Calculated properties

## HfMn2O3 [P-62c]
hybrid DFT (HSE06) results
calculated energy band gap: 0.0 eV

## BeHgS2(11-20) slab [R3m], 3.7 Å slab
hybrid DFT (HSE06) results
surface energy per unit area: 0.1 J/m^2

## MgSb2Sn2 [Cmc21]
DFT (PBEsol) results
formation energy from the elements: -0.1 eV atom⁻¹

## tetragonal O2Zr, Na_Zr, site fraction 1/8
hybrid DFT (HSE06) results
calculated maximum bandgap in the neighbourhood of the Fermi energy: 4.053 eV
calculated E_gap (HOMO-LUMO): 0.000 eV
total spin magnetic moment of the cell: 3 Bohr magnetons
maximum local spin moment: 0.345 Bohr magnetons
experiment: undoped O2Zr (tetragonal, P42/nmc): band gap 5.8 eV

## Ca2IrPd3Sn4 [P-4m2], Pb_Sn (site 1 of 3), site fraction 1/16
DFT (PBEsol) results
near-Fermi-level density of states (DOS, window half-width ≈ 0.4 eV): 0.462 states/eV per atom

## Ti8N3O2 [C2/m]
DFT-LDA results
near-Fermi-level density of states (DOS, window half-width ≈ 0.4 eV): 0.651 states/eV per atom

## AgCo3Cu3 [R3m]
PET-OMat-S (machine-learned potential) results
polycrystalline shear modulus in the Voigt-Reuss-Hill approximation: 52.35 GPa
Young's modulus E in the Hill approximation: 140.6 GPa
elastic stiffness constant C11: 256.9 GPa
elastic stiffness constant C12: 122.0 GPa
elastic stiffness constant C13: 87.43 GPa
elastic stiffness constant C33: 243.0 GPa

## Al3CuPt2 [P-4m2]
DFT (r2SCAN) results
unit-cell parameter a: 4.155 Å
c-axis lattice parameter: 11.65 Å

## ZrCuGeAs [P4/nmm], Ni substituting for Cu, 1 in 8
MACE-MPA-0 (machine-learned potential) results
substitution energy E_sub: -0.4 eV

## α-N4Si3 [P31c]
vdW-DF results
remark: doubtful: it includes the strain energy of another functional's geometry
formation energy from the elements: -1.1 eV atom⁻¹
experiment: formation enthalpy -828.7 kJ/mol (powder, 298.15 K, fluorine combustion calorimetry)

## N2OZr2(100) slab [I4/mmm], 8.0 Å slab
HLE16 results
conduction band minimum below the vacuum level: 3.7 eV

## Ag2Mo3O16Te3 [C2], neutral V_O (site 3 of 8), 24-atom supercell
DFT (PBEsol) results
remark: doubtful: differences from other cells or methods may come from unequal k-meshes, smearings or other settings
maximum local spin moment: 0.465 Bohr magnetons

## Bi2Cs5Cu [R-3m], neutral Bi_Cu, 32-atom supercell
DSH results
total spin magnetic moment of the cell: 2 Bohr magnetons
maximum local spin moment: 0.410 Bohr magnetons

## stannite Cu2Se4SnZn, Rh_Cu, 10% Rh-doped
DFT (r2SCAN) results
total spin magnetic moment of the cell: 2.074 Bohr magnetons
maximum local spin moment: 1.214 Bohr magnetons

## Cr3Ir [Pm-3n], Ga_Ir, site fraction 1/8
MACE-MPA-0 (machine-learned potential) results
substitution energy E_sub: 0.0 eV

## ZrMn3In6 [Pm]
DFT (r2SCAN) results
formation energy from the elements: -0.1 eV atom⁻¹